DFT results

K2TeCl3I3 (R3m); PBEsol; average volume per atom 37.3 Å³/atom
Sn2SiGe3 (P3m1); r2SCAN+rVV10; average volume per atom 26.1 Å³/atom
HfSnO₄ (R-3m), P = 2.5 GPa; PBEsol; computed band-gap energy 2.41 eV
CdZn₄S₄Te (R3m), (0001) biaxial strain, ε = +2%; Stillinger-Weber (force field); average volume per atom 23.1 Å³/atom
La₂PtAlSn₂ (Imm2); PBE (remark: without LO-TO splitting); highest-frequency Γ mode without LO–TO splitting 315 cm-1
Ca₅Si₃ (I4/mcm); PBEsol; ΔEf -0.52 eV/atom; vs experiment: formation enthalpy = -442 kJ/mol (give or take 0.036, at 298 K, from vapour pressures by Knudsen effusion)
CaMgCo₂Al₈ (Cmmm), (001) biaxial strain, ε = -1%; r2SCAN (remark: doubtful: it includes the strain energy of another functional's geometry); strain energy -1.738 meV/atom
NaV2TiF11 (C2/m); PBE+U; ΔEf -3.31 eV/atom
Au₄CuAl₅ (P-6m2); MACE-MPA-0 (machine-learned potential) (remark: doubtful: it relaxed to a cell whose proportions differ from the given one's by over 8%); arithmetic mean of the Voigt and Reuss shear moduli 17.35 GPa; isotropic Young's modulus in the Voigt–Reuss–Hill (VRH) scheme 48.96 GPa; c11 101.4 GPa; c12 78.47 GPa; c13 116.8 GPa; c33 181.4 GPa
SbAlAs₂ (P3m1); PBEsol; mass per unit volume 4.754 g/cc; mean nearest-neighbour (NN) spacing 2.654 Å; a-axis length 4.610 Å; c-axis length 5.666 Å; mean distance between the antimony site and the 4 closest atoms 2.667 Å
Hg₂Ca₂AsSb (P4mm); PET-OMat-S (machine-learned potential); c44 5.98 GPa; Poisson's ratio νH in the Hill approximation 0.313; polycrystalline longitudinal elastic wave velocity vl 2.742 km/s; polycrystalline transverse sound velocity 1.430 km/s; Debye temperature ΘD from the average sound velocity 150.9 K
CaCu3Os4O12 (Im-3); MACE-MPA-0 (machine-learned potential); ΔEf -1.14 eV/atom
silica (P6₂22); RPBE; average electron effective mass 0.52 m₀; vs experiment: SiO2 (amorphous): electron mass = 0.5 m_e (film, tunnelling effective mass, thermally grown thin oxide, Fowler-Nordheim tunnelling)
C11b niobium disilicide; optB88-vdW (remark: without LO-TO splitting); highest-frequency Γ mode without LO–TO splitting 314 cm-1
WMoO6 (Amm2), +2.4% shear strain between [100] and [010]; GW (G0W0 from PBE); computed lowest direct band-gap energy E_dir 2.414 eV
Mn3Fe3GaGe (P4mm), +2.25% biaxial strain in the (001) plane, other dimensions held; r2SCAN; total magnetic moment per atom 2.06 μ_B/atom
Pb₃ZnSnS₅ (I4mm), P = 2 GPa; PBEsol; average volume per atom 23.1 Å³/atom
Mo₂Co (Fm-3m), P = 3 GPa; LDA; N(E) within ~0.2 eV of EF 1.229 states/eV per atom; average Fermi velocity 3.498 10⁵ m/s
YSc₂Ga₃N₆ (Cm); PET-OMat-S (machine-learned potential); lowest zone-centre optic mode frequency (negative when imaginary) 37.93 cm-1
WMoS₃Se (P3m1); r2SCAN+rVV10; average volume per atom 18.7 Å³/atom
In3PAs2 (Pmm2), +1% biaxial strain in the (001) plane; GFN1-xTB (tight binding) (remark: without LO-TO splitting); highest-frequency Γ mode without LO–TO splitting 333 cm-1
Cd₃In₂SnO₈ (Cm); HSE06@PBE; computed lowest direct band-gap energy E_dir 1.664 eV
VAsF (P3m1); PBE+D3(BJ); N(E) within ~0.2 eV of EF 0.614 states/eV per atom
InAgS (Cmme); LDA; ΔEf 0.03 eV/atom